Computed values

trigonal W2S3Se (space group P3m1), V_S^{0} (site 1 of 3), 24 atoms per supercell, pure elements as reference | PET-MAD-S 1.6+D3(BJ) (machine-learned potential) | ΔEf 3.96 eV
monoclinic HfZr2TiSe8 (space group P2/m) | r2SCAN+D3(BJ) | lattice parameter along the a axis 6.136 Å | unit-cell edge length b 3.721 Å | c 12.88 Å | ρ 5.876 g/cm^3 | mean NN distance 2.625 Å | β angle of the conventional unit cell 90.04 °
GeSi3O8 (space group Immm), (001) surface, 9.1 Å film | PBEsol | surface energy 1.28 J m-2
rhombohedral BiRuO3 (space group R3c) | r2SCAN (remark: doubtful) | density of electronic states g(E) within roughly 0.4 eV on either side of the Fermi level 0.607 states/eV per atom
Nb2W2SSe7 (space group P3m1) | PBE+D3(BJ) | density of electronic states g(E) within roughly 0.4 eV on either side of the Fermi level 0.389 states/eV per atom
Pt2NiCuAl5 (space group P3m1), (11-20) surface, 4.0 Å film | PBEsol | theoretical electronic band gap 0.00 eV
(10-10)-oriented rhombohedral Mo3CP2 surface (space group R32), 4.7 Å thin film | PBEsol | work function Φ 4.38 eV
(11-20)-oriented rhombohedral Mg4SiGe surface (space group R-3m), 4.5 Å thin film | PBE | ionization potential 3.77 eV
orthorhombic Ge2SSe (space group Pmc21), free-standing 2D crystal, layer number N = 1 | PBEsol | theoretical electronic band gap 1.25 eV [expt.: bulk Ge2SSe (alloy, Pnma): band gap = 1.28 eV (optical absorption)]
triclinic GeSiN2O (space group P1), Al_Ge, substituted fraction x = 1/7 | r2SCAN | lattice parameter along the a axis 2.986 Å | unit-cell edge length b 4.814 Å | c 5.337 Å | ⟨d⟩ from the doped site to its 4 NNs 1.809 Å | relative change in volume per atom 1.897 %
monoclinic Mg2CdZn3O6 (space group Cm), Li_Mg (site 2 of 2), substituted fraction x = 1/6 | PBEsol | energy of substitution 3.17 eV
cubic AlIn3P4 (space group P-43m), Li_i^{0}, 32 atoms per supercell, pure elements as reference | MACE-MPA-0 (machine-learned potential) | ΔEf -0.41 eV
trigonal CuAl3 (space group P-3m1), V_Al^{0} (next to 12 Al), Cu-rich limit, 36-atom supercell | PET-OMat-S (machine-learned potential) | ΔEf 0.41 eV
orthorhombic BaSrHfZrO6 (space group Pmmm) | PET-OMat-S (machine-learned potential) | average volume per atom 14.7 Å³ per atom
Nb6B3C (space group Amm2) | PET-OMAD-S (machine-learned potential) | G_VRH 152.7 GPa | Young's modulus E in the Hill approximation 375.0 GPa | highest zone-center phonon frequency of the computed cell 618.8 cm-1 | ΔE_mix vs. P4/mbm Nb3B2 and P4/mbm Nb3C2 -15.30 meV per atom | Poisson's ratio (Hill) 0.228 | longitudinal sound velocity vl (polycrystalline) 7.276 km s⁻¹
In2GaSbAs2 (space group P3m1), (11-20) surface, 8.8 Å film | LDA | EA 4.31 eV
(10-10)-oriented wurtzite gallium mononitride surface, 8.3 Å thin film | HSE06@PBE | EA 3.70 eV [expt.: electron affinity = 4.06 eV ((10-10) face, scanning tunnelling spectroscopy in vacuum)]
GeSi3 (space group Cmcm), (001) surface, 7.8 Å film, hydrogen-capped | HSE06 | ionization potential 5.12 eV
AlN (space group F-43m) | PBE (remark: doubtful: it includes the strain energy of another functional's geometry) | formation energy per atom -1.38 eV per atom [expt.: AlN (P63mc): formation enthalpy = -318 kJ/mol (298 K, Kubaschewski thermochemical tables)]
HfTiO4 (space group Pmn21), (100) surface, 3.9 Å film | HSE06 | theoretical lowest direct bandgap 5.911 eV
(100)-oriented tetragonal InAl3As4 surface (space group I4/mmm), 5.4 Å thin film | PBEsol | mean NN distance 2.579 Å | slab thickness between the outermost nuclei 3.860 Å | minimum atomic pair distance r_min 2.527 Å
trigonal HfMoSi2C4 (space group P3m1), V_C^{0} (next to 1 Mo and 3 Si), cell size N_atoms = 32 | r2SCAN | mean radial displacement of the defect's first coordination shell (positive outward) -0.164 Å | maximum displacement of a host atom from its unrelaxed position 0.505 Å
cubic Hg4SeS3 (space group P-43m), Bi_S, substituted fraction x = 1/12 | PBEsol | theoretical electronic gap between occupied and empty levels 0.000 eV
cubic Si4GeC3 (space group P-43m) | BLYP (remark: doubtful) | density of electronic states g(E) within roughly 0.4 eV on either side of the Fermi level 0.097 states/eV per atom